At the r2SCAN+U level, In2UMoO8 [Cmmm] (remark: has imaginary modes; without LO-TO splitting) shows an ω_max(Γ) of 744 cm⁻¹.
At the r²SCAN level, Nb2RuPdSn2 [I-42d] (remark: signs depend on the cell's orientation) shows an electronic term of the EO tensor element r63 of 1.55 pm/V and an electronic term of the EO tensor element r41 of 1.55 pm/V.
At the HSE06 level, Cs2TlVF6 [R-3m] shows an optical dielectric constant of 2.56, a refr. index of 1.60, a birefringence Δn of 0.002, a sub-bandgap reflectance of 0.053 and an electronic polarizability αe of 16.1 Å³ per formula unit.
At the r²SCAN level, SrGeO3 [Pm-3m] shows a frequency of the highest phonon mode of 814 cm⁻¹, a maximum ωLO(Γ) of 746 cm⁻¹, a mean vibrational frequency of 332 cm⁻¹, a θD (from mean phonon frequency) of 637 K, a largest phonon band gap of 98 cm⁻¹ and a zero-point energy of 61.7 meV per atom.
At the r2SCAN + SOC level, holes in Sc2Te3 [R-3] (remark: The undoped crystal's own electrons and holes change the coefficient by 10 μV/K or more up to 10¹⁸ per cm³ at 300 K, up to 10¹⁹ at 600 K and up to 10²⁰ at 900 K, and the second set's often at heavier doping and lower temperature too. Those values hang on the gap, and on giving electrons and holes the same relaxation time. r2SCAN usually makes a gap too narrow. HSE06 gives these bands a gap of 0.56 eV) shows a largest ratio of power factor to scattering time at 300 K of 3.3 ×10¹⁰ W/(m K² s), a largest ratio of power factor to scattering time at 600 K of 9.1 ×10¹⁰ W/(m K² s) and a largest ratio of power factor to scattering time at 900 K of 16 ×10¹⁰ W/(m K² s).
At the r²SCAN level, G-phase Hf6Co16Si7 shows an rms vibrational amplitude of hafnium along a single axis at T = 0 K of 0.029 Å, an rms vibrational amplitude of cobalt along a single axis at T = 0 K of 0.037 Å and an rms vibrational amplitude of silicon along a single axis at T = 0 K of 0.044 Å.
At the r2SCAN+rVV10 level, AuCN (aurous cyanide) [P6mm, no. 183] shows a 298 K rms displacement ⟨u_c²⟩^(1/2) of gold atoms of 0.092 Å, a root-mean-square displacement of gold perpendicular to the c axis at 298 K of 0.156 Å, a 298 K rms displacement ⟨u_c²⟩^(1/2) of carbon atoms of 0.095 Å, a root-mean-square displacement of carbon perpendicular to the c axis at 298 K of 0.153 Å, a 298 K rms displacement ⟨u_c²⟩^(1/2) of nitrogen atoms of 0.094 Å and a root-mean-square displacement of nitrogen perpendicular to the c axis at 298 K of 0.166 Å.
According to r2SCAN+U, BiCoIrO6 [P42nm] has a NN Ir–O separation of 1.93 Å, a NN Co–O separation of 2.03 Å and a NN Bi–O separation of 2.12 Å.
According to r2SCAN+rVV10, SnB2O3F2 [P31m, no. 157] has a NN B–F separation of 1.42 Å, a NN B–O separation of 1.47 Å and a NN Sn–O separation of 2.27 Å.
According to r²SCAN, GaVO4 (gallium orthovanadate) [Pnc2, no. 30] has a Kurtz–Perry effective second-harmonic generation coefficient dKP of 20.3 pm/V, a maximum SHG coefficient d for parallel pump and harmonic polarizations of 28.0 pm/V and a Miller's rule coefficient Δ of 0.142 pm/V.
According to r²SCAN, Cu2As2O7 (copper(II) pyroarsenate) [C2/c, no. 15] has an energy above hull (E_hull) of 1 meV per atom, an E_coh per atom of 4.15 eV per atom and a theoretical density of 4.67 g/cm³. In the lab, Cu2As2O7 (monoclinic) shows a density of 4.67 g/cm³.
According to r2SCAN+rVV10, SrBi2SnS6 (strontium bismuth tin sulfide) [R3, no. 146] (at 300 K) has a median MFP of heat-carrying phonons of 19 nm, a v_median of heat-carrying phonons of 1.7 km/s and a median lifetime of the phonons responsible for heat conduction of 10 ps.
At the r2SCAN+rVV10 level, Ag3VSe4 (silver vanadium selenide) [P-43m, no. 215] shows a V/N of 28.2 A^3/atom.
According to r²SCAN, Ta5Ge3 (tantalum germanide) [I4/mcm, no. 140] has a phonon contribution to the Helmholtz free energy (T = 50 K) of 29 meV per atom, a phonon contribution to the Helmholtz free energy (T = 100 K) of 26 meV per atom, a phonon contribution to the Helmholtz free energy (T = 200 K) of 6 meV per atom, a phonon contribution to the Helmholtz free energy (T = 298 K) of -24 meV per atom, a phonon contribution to the Helmholtz free energy (T = 600 K) of -161 meV per atom and a phonon contribution to the Helmholtz free energy (T = 1000 K) of -401 meV per atom.
At the r²SCAN level, CsBe2(BO3)F2 (cesium beryllium borate fluoride) [R32, no. 155] shows an αe of 3.30, an electron-polaron binding energy Eb of 173 meV, a conduction-band polaron mass of 1.0 mₑ, a Fröhlich α (holes) of 9.55 and a mean energy of the longitudinal polar phonons of 50 meV.
At the r2SCAN+U level, CaMnO3 (calcium manganate) [Pnma, no. 62] shows a pressure coefficient dω/dp of the highest optical phonon of 7.3 cm-1/GPa, a mode Grüneisen parameter of the highest-frequency phonon of 1.85, a γ_min for phonon modes with ω ≥ 50 cm-1 of 0.82 and a B0 of 194 GPa. Experimentally, it has a bulk modulus of 171 GPa (orthorhombic perovskite, powder, angle-dispersive XRD under pressure).